{"formula": "trigonal CaHg2ZnS4", "sg": "P3m1", "xc": "DFT (PBEsol)", "remark": "without LO-TO splitting", "highest zone-center phonon [cm-1]": 326}
{"formula": "rhombohedral Zr3S5Se", "sg": "R3", "xc": "r2SCAN+SOC", "computed smallest direct gap [eV]": 1.553}
{"formula": "orthorhombic RbO2Cl", "sg": "Cmcm", "case": "+1% biaxial strain parallel to (001), zero out-of-plane strain", "xc": "r2SCAN meta-GGA", "energy relative to the unstrained cell [meV/atom]": 0.629, "mean in-plane stress, positive in tension [GPa]": 0.489}
{"formula": "ZnBi2SnO6", "sg": "R3", "xc": "r2SCAN meta-GGA", "lowest optical phonon at the zone centre (negative if imaginary) [cm⁻¹]": 79.55, "mean electronic relative permittivity": 5.367, "long-wavelength refractive index (mean over directions)": 2.317, "birefringence (extraordinary less ordinary index)": -0.073}
{"formula": "BaMoO4", "sg": "P21/m", "xc": "DFT (PBEsol)", "bulk modulus [GPa]": 39, "experiment": "BaMoO4 (scheelite, I41/a): bulk modulus = 56 GPa (high-pressure synchrotron powder X-ray diffraction)"}
{"formula": "HfZr3C2As2", "sg": "P3m1", "xc": "DFT (PBEsol)", "volume [Å³/atom]": 15.9}
{"formula": "hexagonal TiSTe", "sg": "P-6m2", "xc": "r2SCAN+rVV10", "volume [Å³/atom]": 23.2}
{"formula": "orthorhombic TaRh2", "sg": "Cmcm", "case": "-3.6% biaxial strain parallel to (010), zero out-of-plane strain", "xc": "r2SCAN+SOC", "density of states within about 0.2 eV of the Fermi level [states/eV per atom]": 0.604, "energy relative to the unstrained cell [meV/atom]": 80.49, "mean in-plane stress, positive in tension [GPa]": -26.13}
{"formula": "CaInGe", "sg": "P3m1", "xc": "DFT (PBEsol)", "elastic constant C13 [GPa]": 27.74, "elastic constant C33 [GPa]": 45.93, "elastic constant C44 [GPa]": 28.85, "Drude plasma energy (mean over directions) [eV]": 4.025, "Drude plasma energy (in the basal plane) [eV]": 3.676, "Drude plasma energy (along c) [eV]": 4.644}
{"formula": "tetragonal Cs2SrMnI4Br2", "sg": "I4/mmm", "xc": "DFT (PBEsol)", "magnetic moment [μB/atom]": 0.50}
{"formula": "rhombohedral Zn3InAlSeS5", "sg": "R3", "xc": "PET-OMat-S (machine-learned potential)", "formation energy [eV/atom]": -0.79}
{"formula": "AgHS", "sg": "Aem2", "xc": "LC-ωPBE", "computed band gap [eV]": 7.96}
{"formula": "orthorhombic Hf2N2Se", "sg": "Immm", "xc": "DFT (PBEsol)", "remark": "doubtful", "electron effective mass [m_e]": 0.40}
{"formula": "PbMgSSe", "sg": "C2/m", "xc": "DFT (PBEsol)", "static dielectric constant": 23.0}
{"formula": "hexagonal dimanganese nitride", "sg": "P63/mmc", "case": "biaxial ε∥ = +2.4%, (0001) plane", "xc": "r2SCAN meta-GGA", "density of states within about 0.2 eV of the Fermi level [states/eV per atom]": 0.780, "energy relative to the unstrained cell [meV/atom]": 19.05, "mean in-plane stress, positive in tension [GPa]": 14.44}
{"formula": "monoclinic K2Ag2ZrSe4", "sg": "C2/m", "xc": "AK13", "remark": "doubtful", "mean electronic relative permittivity": 6.509, "long-wavelength refractive index (mean over directions)": 2.551}